First-principles data

Crystal, Space group, System, Method, Remark, Result, lab value
GeSi2N4, Imma, -, HSE06@PBE, -, theoretical Eg 3.16 eV, -
SnSiGe2, P3m1, "Ta atom occupying a Sn lattice site, substituted fraction x = 1/9", PBE, -, substitution energy E_sub 2.19 eV, -
Si2GeSn, P3m1, "Sb atom occupying a Sn lattice site, substituted fraction x = 1/9", PBEsol, -, substitution energy E_sub 0.42 eV, -
Hf2Se3S, Cm, "two-dimensional structure, N = 3 layers", PBEsol, -, E_vac − E_CBM 5.27 eV, -
hexagonal close-packed ruthenium metal, -, "(10-10) surface plane, 4.7 Å thick film", RPBE, -, density of states within about 0.2 eV of the Fermi energy 1.450 states/eV per atom, -
TiMoGe2Si2, C2, "(100) surface plane, 8.4 Å thick film", PET-OMAD-S (machine-learned potential), -, E_surf 1.68 J/m², -
Pb2SSe, R-3m, "(11-20) surface plane, 6.4 Å thick film", revPBE, -, work function Φ 4.16 eV, -
L10 CuNi, P4/mmm, "(110) surface, 12.2 Å film", PBEsol, doubtful, density of states within about 0.2 eV of the Fermi energy 1.319 states/eV per atom, -
TiVSnS6, Cm, -, MACE-MPA-0 (machine-learned potential), doubtful: it includes the strain energy of another functional's geometry, E_f -0.76 eV atom⁻¹, -
TaNbO5, Pmc21, -, LDA, -, atomic volume 16.7 Å^3/atom, -
CoNi2Si6, Immm, "Ge atom occupying a Si lattice site (next to 2 Co and 2 Ni), 16.7% Ge doping", r2SCAN, -, density of states within about 0.4 eV of the Fermi energy 0.171 states/eV per atom, -
anatase-type zirconium oxide, I4_1/amd, "(100) surface plane, 4.0 Å thick film", PBE, -, E_surf 0.75 J/m², "ZrO2 (monoclinic, P21/c): mean surface energy = 1.9 J/m² (surface enthalpy, derived from experimental data)"
AlIn3P2Sb2, Cm, -, PBE, -, longitudinal acoustic velocity (polycrystalline average) 4.189 km/s; polycrystalline shear wave velocity 2.361 km/s; ΘD (elastic) 253.0 K, -
aluminum trichloride, C2/m, -, r2SCAN+D3(BJ), -, directionally averaged hole effective mass (harmonic mean) 1.545 m_0, -
YScAlN3, P3m1, "neutral vacancy on the N sublattice (next to 3 Sc and 3 Y), vs. pure elements, 24 atoms/cell", PET-OMat-S+D3(BJ) (machine-learned potential), -, E_form 4.30 eV, -
antimony oxybromide, -, two-dimensional structure, PET-OMat-S (machine-learned potential), -, max. Γ phonon freq. (computed cell) 493.9 cm⁻¹, -
CsCl-type MgAu, -, "Pd atom occupying an Au lattice site, substituted fraction x = 1/16", PBE, doubtful, substitution energy E_sub -0.31 eV, -
SnGeTe2, Cm, "(010) surface plane, 10.7 Å thick film", PBEsol, -, E_vac − E_VBM 4.50 eV, -
rhombohedral molybdenum(IV) sulfide, -, "two-dimensional structure, N = 3 layers", LDA (VWN), -, theoretical lowest direct band-gap energy E_dir 1.612 eV, -
Ge4Si, C2/m, "(001) surface plane, H-terminated 16.5 Å slab", LDA, -, E_vac − E_CBM 3.86 eV, -
AgCuI2, P2_1/m, "two-dimensional structure, N = 2 layers", HSEsol, -, E_vac − E_CBM 3.32 eV, -
GaAlSb2, R3m, "(11-20) surface, 13.2 Å film", r2SCAN, -, E_vac − E_VBM 4.89 eV, -
orthorhombic lead monoxide, -, "two-dimensional structure, number of layers: 1", rev-vdW-DF2, -, E_vac − E_CBM 2.30 eV, -
cristobalite-type germanium oxide, P4_12_12, "(001) surface plane, 7.3 Å thick film", HSE06@PBE, -, theoretical lowest direct band-gap energy E_dir 3.719 eV, "bulk GeO2 (rutile, P42/mnm): band gap = 4.68 eV (10 K, optical absorption)"
tantalum(V) oxide, Cmmm, -, vdW-DF2, -, atomic volume 14.6 Å^3/atom, Ta2O5 (Pmmm): volume = 12.73 Å³/atom (diffraction)
As2S2Te, I4_1md, -, PET-OMat-S+D3(BJ) (machine-learned potential), -, atomic volume 24.7 Å^3/atom, -
spinel Sn3N4, Fd-3m, "In substituting for Sn (4-fold site), 1 in 12", revPBE, -, theoretical maximum gap around the Fermi energy 0.425 eV; theoretical HOMO-LUMO gap 0.000 eV, "undoped Sn3N4 (γ, spinel, Fd-3m): band gap = 1.55 eV"
GeSi2, I-4m2, -, GFN1-xTB (tight binding), -, atomic volume 22.7 Å^3/atom, -
Fe2SeO6, P42/mnm, -, revPBE, not the ground state, theoretical Eg 0.00 eV, -
BiSbTe3, Cm, "two-dimensional structure, number of layers: 1", LDA, -, E_vac − E_VBM 5.36 eV, -
Cu2AlInF8, Immm, -, BLYP, -, theoretical Eg 0.00 eV, -
SnGeS2, Cm, "(010) surface, 7.7 Å film", PBEsol, -, E_vac − E_VBM 4.67 eV, -